First-principles data

Formula & Symmetry & System & measured & Theory & Remark & Result \\
\hline
orthorhombic perovskite NaMnF$_3$ & - & - & volume 12.76 Å³/atom (diffraction) & DFT (PBE) & - & atomic volume 13 Å³/atom \\
VMo$_2$N$_2$ & I4/mmm, tetragonal & - & - & DFT (PBE) & - & magnetization M 0.0 μB per atom \\
cubic TlLa$_3$N & Pm$\bar{3}$m & - & - & DFT (PBE) & - & atomic volume 27 Å³/atom \\
cubic RuBa$_2$Cl$_6$ & Fm$\bar{3}$m & - & - & r2SCAN+rVV10 & - & E$_{form}$ -2.2 eV/atom \\
CaPd$_3$As$_2$ & P6/mmm, hexagonal & - & - & r2SCAN+rVV10 & - & computed band gap 0.0 eV \\
KFeF$_4$ & Cmcm, orthorhombic & - & - & r2SCAN+U & - & magnetization M 0.0 μB per atom \\
Cs$_2$SiF$_6$ & P-3m1, trigonal & - & - & r2SCAN meta-GGA & - & r2SCAN-calculated ε$_{inf}$ 2.12 \\
Hg2SiTe4 & I-42m & - & - & r2SCAN+rVV10 & - & D$_{calc}$ 6.77 g/cm3; atomization energy per atom 2.39 eV/atom \\
NaFeO3 & R-3 & - & - & r2SCAN+U & - & E$_{form}$ -1.4 eV/atom \\
MgNiPt2B & P-62m & - & - & r2SCAN meta-GGA & - & E$_{form}$ -0.5 eV/atom \\
TaVN$_3$ & Cmcm, orthorhombic & - & - & r2SCAN meta-GGA & the magnetic order is undecided & max. atomic moment 0.48 Bohr magnetons; net magnetization 0.00 T; modulus of the electron spin polarization P(E$_F$) 0.0 %; magnetic energy difference ΔE = E$_{other}$ − E$_{FM}$ (lowest-energy other order) -4 meV per magnetic atom \\
K$_4$CrAgAs$_3$ & P2$_1$/m, monoclinic & - & - & r2SCAN meta-GGA & - & computed direct gap E$_g$^dir 1.06 eV \\
NaInTe$_2$ & I4/mcm, tetragonal & - & - & r2SCAN meta-GGA & - & computed band gap 1.0 eV \\
Li2Mn3Te4 & I-42m & - & - & HSE06 hybrid DFT & - & E$_{form}$ -0.9 eV/atom \\
gamma-Na$_2$BeF$_4$ & - & - & density 2.47 g/cm³ (orthorhombic, 298 K) & r2SCAN+rVV10 & - & D$_{calc}$ 2.59 g/cm3; energy above the lowest-energy combination of other phases -23 meV atom⁻¹; atomization energy per atom 4.65 eV/atom \\
Hf$_2$FeNi & Fm-3m, cubic & non-spin-polarized & - & r2SCAN meta-GGA & - & D$_{calc}$ 12.63 g/cm3; atomization energy per atom 5.73 eV/atom; electronic density of states at the Fermi level N(E$_F$) 0.71 per eV per atom \\
Na$_3$Rh$_8$B$_8$ & C222, orthorhombic & non-spin-polarized & - & r2SCAN meta-GGA & - & D$_{calc}$ 5.87 g/cm3; atomization energy per atom 5.30 eV/atom; electronic density of states at the Fermi level N(E$_F$) 0.26 per eV per atom \\
ZnCrSe$_2$ & I-42d, tetragonal & - & - & DFT (PBE) & - & magnetization M 1.0 μB per atom \\
Li2ZnF4 & Fd-3m & - & - & r2SCAN meta-GGA & - & magnetization M 0.0 μB per atom \\
CsAu & Cmcm, orthorhombic & - & CsAu (CsCl type, Pm-3m): density 7.065 g/cm³ & r2SCAN meta-GGA & - & D$_{calc}$ 6.82 g/cm3; energy above the lowest-energy combination of other phases -30 meV atom⁻¹; atomization energy per atom 2.42 eV/atom \\
Na$_2$U$_3$F$_{12}$ & P3, trigonal & - & - & r2SCAN meta-GGA & - & atomic volume 14 Å³/atom \\
KRe$_4$As$_2$ & Cmmm, orthorhombic & - & - & r2SCAN meta-GGA & - & E$_{form}$ -0.1 eV/atom \\
InCl & Fm-3m & - & - & DFT (PBE) & - & magnetization M 0.0 μB per atom \\
Hg$_2$TeBr$_6$ & P1, triclinic & - & - & r2SCAN+rVV10 & - & atomic volume 32 Å³/atom \\